DFT results

## CuLa2C in Immm, no. 71
PBEsol results
ρ_calc: 6.054 g/cm^3
avg. NN distance rNN: 2.218 Å
a: 3.640 Å
lattice parameter b: 3.815 Å
length of lattice vector c: 13.96 Å
⟨dNN⟩ (Cu site, 2-fold coordination): 1.908 Å

## GaZnHf4 in I422, no. 97
PET-MAD-S 1.6 (machine-learned potential) results
volume: 19.4 Å³ per atom

## NiTa3 in P4/mmm, no. 123
PBEsol results
lowest zone-center optical phonon frequency (negative if imaginary): 81.52 cm⁻¹

## Bi3Zn3Ba4 in Cm, no. 8
PBEsol results
volume: 33.8 Å³ per atom

## A15 V3Ge in Pm-3n, no. 223, under +3.6% shear between [001] and [110]
PBEsol results
density of states N(E) averaged over approximately EF ± 0.2 eV: 1.467 states/eV per atom
strain-induced change in total energy: 1.738 meV/atom
shear stress τ: 1.826 GPa

## PdCa3As4 in Immm, no. 71, at the lattice parameters of Sr3PdAs4
PET-OMAD-S (machine-learned potential) results
remark: without LO-TO splitting
ω_max(Γ): 234 cm⁻¹

## AlZn2PdLa in Imm2, no. 44
r2SCAN results
volume: 19.7 Å³ per atom

## AlRh in P4/mmm, no. 123
LDA results
density of states N(E) averaged over approximately EF ± 0.2 eV: 0.277 states/eV per atom
mean carrier speed at the Fermi energy: 5.315 10⁵ m/s
polarization-averaged intraband plasma energy: 5.032 eV
unscreened plasma energy in the basal plane: 5.006 eV
free-carrier plasma energy in the c direction: 5.082 eV
⟨ρλ⟩ (orientational average): 16.55 10⁻¹⁶ Ω m²

## AlNiCuHf in P63mc, no. 186
HSE06 results
enthalpy of formation: -0.50 eV atom⁻¹

## full-Heusler Ga2IrLi
PET-OMAD-S (machine-learned potential) results
bulk elastic modulus: 128 GPa

## Sn2ZnBeAs4 in I-42m, no. 121
HSE06 results
volume: 23.8 Å³ per atom

## InPd3 in Pm-3m, no. 221, uniaxial [110] strain of -1.6%
HSEsol results
volume: 15.5 Å³ per atom

## AuCs2I in Fm-3m, no. 225
SevenNet-l3i5 (machine-learned potential) results
Hill-averaged shear modulus GH: 3.71 GPa
VRH-averaged elastic modulus E: 10.03 GPa
second-order elastic constant C11: 18.57 GPa
second-order elastic constant C12: 7.42 GPa
second-order elastic constant C44: 2.82 GPa
ν (Hill average): 0.350

## cubic Laves phase V2Hf
HSE06 results
volume: 16.0 Å³ per atom
observed: volume 16.80 Å³/atom (diffraction)

## Cd4HgS2Se3 in R3m, no. 160
PBEsol results
volume: 26.9 Å³ per atom

## CoSi in Pnma, no. 62, uniaxial [010] strain of +1%
LDA results
density of states N(E) averaged over approximately EF ± 0.2 eV: 0.572 states/eV per atom
strain-induced change in total energy: 0.418 meV/atom
stress along the uniaxial loading direction (positive for tension): 1.233 GPa

## Cd3Zn3Se2Te4 in P3m1, no. 156
PBEsol results
Hill-averaged shear modulus GH: 16.51 GPa
VRH-averaged elastic modulus E: 44.28 GPa
second-order elastic constant C11: 65.95 GPa
second-order elastic constant C12: 35.72 GPa
second-order elastic constant C13: 31.53 GPa
second-order elastic constant C33: 91.64 GPa

## SnZrCl6 in R-3
HSE06 results
calculated lowest direct band-gap energy E_dir: 3.365 eV

## AlSc2Y2N5 in R-3m, no. 166
PET-OMat-S (machine-learned potential) results
bulk elastic modulus: 177 GPa

## h-BN in P63/mmc, +1.5% shear strain between [0001] and [1-100]
GFN1-xTB (tight binding) results
strain-induced change in total energy: 0.002 meV/atom
shear stress τ: 0.005 GPa

## ScSbO3 in C2/m, no. 12
SevenNet-0+D3(BJ) (machine-learned potential) results
lowest zone-center optical phonon frequency (negative if imaginary): 16.19 cm⁻¹

## VMoCr2N4 in P3m1, no. 156, +1.6% (0001) biaxial strain
PBEsol+DMFT results
largest paramagnetic-state d-shell local moment at long times: 0.816 μ_B
maximum instantaneous local moment of a d shell: 2.070 μ_B
quasiparticle mass renormalisation: 1.584

## Al3PSb2 in I-4m2, no. 119, -1% (110) biaxial strain
PBEsol results
strain-induced change in total energy: 1.565 meV/atom
mean biaxial stress (tension positive): -0.947 GPa

## Sn2Cd2S3Se in R3m, no. 160
optB88-vdW results
second-order elastic constant C33: 84.13 GPa
second-order elastic constant C44: 29.43 GPa
ν (Hill average): 0.304
longitudinal sound speed in the polycrystalline material: 4.103 km s⁻¹
shear sound speed (polycrystalline): 2.177 km s⁻¹
θD from elastic constants: 250.4 K